Computed values

Task: estimate the GGA-PBEsol result for tetragonal YBi2O4Cl (P4/mmm) (remark: without LO-TO splitting).
Answer: highest Γ-point phonon frequency 535 cm-1

Task: estimate the EAM (force field) result for CsCl-type nickel monoaluminide (remark: without LO-TO splitting).
Answer: highest Γ-point phonon frequency 273 cm-1

Q: What does GGA-PBEsol give for RhAl3 (Pm-3m) (remark: without LO-TO splitting)?
A: The highest Γ-point phonon frequency is 370 cm-1.

Q: What does r²SCAN give for trigonal ditantalum boride (P-3m1) (remark: without LO-TO splitting)?
A: The highest Γ-point phonon frequency is 646 cm-1.

Task: estimate the GGA-PBEsol result for trigonal GaBPSb (P3m1) (at 6 GPa) (remark: without LO-TO splitting).
Answer: highest Γ-point phonon frequency 711 cm-1

Task: estimate the GGA-PBEsol result for tetragonal ordered Nb0.5Ta0.5W (P4/mmm) (remark: without LO-TO splitting).
Answer: highest Γ-point phonon frequency 242 cm-1

Task: estimate the PET-OMat-S (machine-learned potential) result for hexagonal Zr2MoC (P6_3/mmc) (remark: without LO-TO splitting).
Answer: highest Γ-point phonon frequency 583 cm-1

Q: What does PET-OMat-S (machine-learned potential) give for B2 IrAl (-0.5% biaxial strain in the (001) plane) (remark: without LO-TO splitting)?
A: The highest Γ-point phonon frequency is 282 cm-1.

Q: What does GGA-PBEsol give for TaMo2 (I4/mmm) (remark: without LO-TO splitting)?
A: The highest Γ-point phonon frequency is 276 cm-1.

Task: estimate the GGA-PBEsol result for beta-cristobalite SiO2 (I-42d) (remark: without LO-TO splitting).
Answer: highest Γ-point phonon frequency 1110 cm-1
Experiment gives SiO2 (rutile (stishovite), P42/mnm) a highest zone-centre phonon of 967 cm⁻¹ (Raman scattering).

Task: estimate the PET-OMat-S (machine-learned potential) result for AlB2-type titanium diboride (+2% biaxial strain in the (0001) plane) (remark: without LO-TO splitting).
Answer: highest Γ-point phonon frequency 809 cm-1

Q: What does PET-OMAD-S (machine-learned potential) give for trigonal ordered Cd0.5Hg0.5S (P3m1) (remark: without LO-TO splitting)?
A: The highest Γ-point phonon frequency is 290 cm-1.

Q: What does r²SCAN give for hcp Y (P63/mmc) (+0.5% biaxial strain in the (0001) plane) (remark: without LO-TO splitting)?
A: The highest Γ-point phonon frequency is 159 cm-1.

Task: estimate the GGA-PBEsol result for WC-type niobium(III) nitride (P-6m2) (remark: without LO-TO splitting).
Answer: highest Γ-point phonon frequency 547 cm-1

Q: What does GGA-PBEsol give for rutile magnesium difluoride (P4_2/mnm) (at 2 GPa) (remark: without LO-TO splitting)?
A: The highest Γ-point phonon frequency is 515 cm-1.
Measurements on MgF2 (rutile, P42/mnm) at ambient pressure find a highest zone-centre phonon of 511.2 cm⁻¹ (single crystal, 300 K, Raman spectroscopy).

Task: estimate the GGA-PBEsol result for HfSiC2 (R3m) (remark: without LO-TO splitting).
Answer: highest Γ-point phonon frequency 780 cm-1

Q: What does r²SCAN give for trigonal Hf2TaC2N (P-3m1) (remark: without LO-TO splitting)?
A: The highest Γ-point phonon frequency is 640 cm-1.

Task: estimate the GGA-PBEsol result for B1 caesium bromide (remark: without LO-TO splitting).
Answer: highest Γ-point phonon frequency 73 cm-1
In the lab, CsBr (Pm-3m) shows a highest zone-centre phonon of 76.39 cm⁻¹ (measured phonon dispersion).

Task: estimate the MACE-MPA-0 (machine-learned potential) result for monoclinic ordered Ta0.5Nb0.5Mo (P2/m) (remark: without LO-TO splitting).
Answer: highest Γ-point phonon frequency 220 cm-1

Q: What does GGA-PBEsol give for hexagonal RbSnAs (P6_3mc) (remark: without LO-TO splitting)?
A: The highest Γ-point phonon frequency is 211 cm-1.

Q: What does PBE+D3 give for Be (P63/mmc) (remark: without LO-TO splitting)?
A: The highest Γ-point phonon frequency is 726 cm-1.

Q: What does GGA-PBEsol give for Mo2Al3 (I4/mmm) (remark: without LO-TO splitting)?
A: The highest Γ-point phonon frequency is 345 cm-1.

Q: What does GGA-PBEsol give for CsMgF3 (Pm-3m) (remark: without LO-TO splitting)?
A: The highest Γ-point phonon frequency is 309 cm-1.

Q: What does DFT-LDA give for galena (PbS) (Fm-3m) (at 1 GPa) (remark: without LO-TO splitting)?
A: The highest Γ-point phonon frequency is 90 cm-1.
Experiment gives PbS (Fm-3m) at ambient pressure a highest zone-centre phonon of 65 cm⁻¹ (at 300 K).

Q: What does GGA-PBE give for wurtzite aluminium nitride (P6_3mc) (at 8 GPa) (remark: without LO-TO splitting)?
A: The highest Γ-point phonon frequency is 739 cm-1.
Experiment gives AlN (F-43m) a highest zone-centre phonon of 646 cm⁻¹ (film, infrared spectroscopic ellipsometry).

Task: estimate the GGA-PBE result for rhombohedral PbHgO2 (R-3m) (remark: without LO-TO splitting).
Answer: highest Γ-point phonon frequency 588 cm-1

Q: What does SevenNet-0 (machine-learned potential) give for rhombohedral YOF (R-3m) (at 2.5 GPa) (remark: without LO-TO splitting)?
A: The highest Γ-point phonon frequency is 459 cm-1.

Q: What does GGA-PBEsol give for rhombohedral ordered Sc0.5Ga0.5N (R-3m) (on the lattice of ScInN2) (remark: without LO-TO splitting)?
A: The highest Γ-point phonon frequency is 529 cm-1.

Q: What does GGA-PBEsol give for calcite-type AlBO3 (R-3c) (remark: without LO-TO splitting)?
A: The highest Γ-point phonon frequency is 1246 cm-1.

Task: estimate the r²SCAN result for hexagonal MoZr3N4 (P-6m2) (remark: without LO-TO splitting).
Answer: highest Γ-point phonon frequency 592 cm-1

Q: What does GGA-PBEsol give for hexagonal Nb3MoN4 (P-6m2) (remark: without LO-TO splitting)?
A: The highest Γ-point phonon frequency is 659 cm-1.

Task: estimate the GGA-PBEsol result for rock-salt BaO (Fm-3m) (remark: doubtful; without LO-TO splitting).
Answer: highest Γ-point phonon frequency 95 cm-1
In experiments on BaO (Fm-3m), the highest zone-centre phonon is 146 cm⁻¹ (infrared TO mode).